{"formula": "RuO4", "sg": "C2/c, #15", "case": "(100) plane strained biaxially by -1%", "xc": "vdW-DF", "CBM effective mass [mₑ]": 2.39}
{"formula": "Co6BGa2", "sg": "P-62m, #189", "case": "↑↓↑↓ spin stacking of (0001) planes", "xc": "PBEsol+SOC", "near-Fermi-level density of states (DOS, window half-width ≈ 0.2 eV) [states/eV per atom]": 1.815, "largest on-site spin moment [μ_B]": 0.001, "total energy with respect to the ferromagnetically initialised solution [meV per Co atom]": 60.10}
{"formula": "CdHgSeTe", "sg": "P-4m2, #115", "xc": "M06-SX", "computed E_gap [eV]": 0.7}
{"formula": "CrAgLiO4", "sg": "I-4, #82", "case": "+2.4% strain applied along the [001] axis", "xc": "LDA", "atomic volume [Å³/atom]": 14}
{"formula": "Pb3S4", "sg": "Pbam, #55", "xc": "PBEsol", "computed E_gap [eV]": 0.0}
{"formula": "IrMo2O6", "sg": "P-3m1, #164", "xc": "PBEsol+DMFT", "remark": "not the ground state", "maximum dynamically screened moment of a d shell in the paramagnetic state [μ_B]": 1.852, "max. instantaneous d moment [μ_B]": 2.183}
{"formula": "SnZrSSe3", "sg": "Cm, #8", "case": "+1.6% (100) biaxial strain, out-of-plane dimension fixed", "xc": "v2-sregTM", "near-Fermi-level density of states (DOS, window half-width ≈ 0.2 eV) [states/eV per atom]": 0.177}
{"formula": "Sn4GaMg3", "sg": "Pmmm, #47", "case": "(001) plane strained biaxially by -0.5%", "xc": "PBEsol", "atomic volume [Å³/atom]": 23}
{"formula": "Zn5Ag", "sg": "Cmmm, #65", "xc": "LDA", "optical reflectivity at a wavelength of 589 nm [%]": 86.54, "index of refraction at 589 nm": 1.062, "extinction coefficient k at 589 nm": 5.227, "index of refraction at 193 nm": 0.507, "extinction coefficient k at 193 nm": 1.667}
{"formula": "RuCu2", "sg": "P-3m1", "xc": "HSE06", "near-Fermi-level density of states (DOS, window half-width ≈ 0.2 eV) [states/eV per atom]": 0.477, "average Fermi velocity [10⁵ m/s]": 7.021}
{"formula": "Sc2CF2", "sg": "P-3m1, #164", "xc": "mTASK", "CBM effective mass [mₑ]": 0.65}
{"formula": "Sc2CaO4", "sg": "Pnma, #62", "expt.": "a = 9.453, b = 3.141, c = 11.123 Å (diffraction, on the paper's own axes), density 3.89 g/cm³", "xc": "r2SCAN", "a-axis length [angstrom]": 9.465, "unit-cell edge length b [angstrom]": 3.147, "c-axis lattice parameter [angstrom]": 11.13, "density [g/cm³]": 3.886, "⟨dNN⟩ [angstrom]": 2.144, "shortest O–neighbor distance in the first coordination shell [angstrom]": 2.063}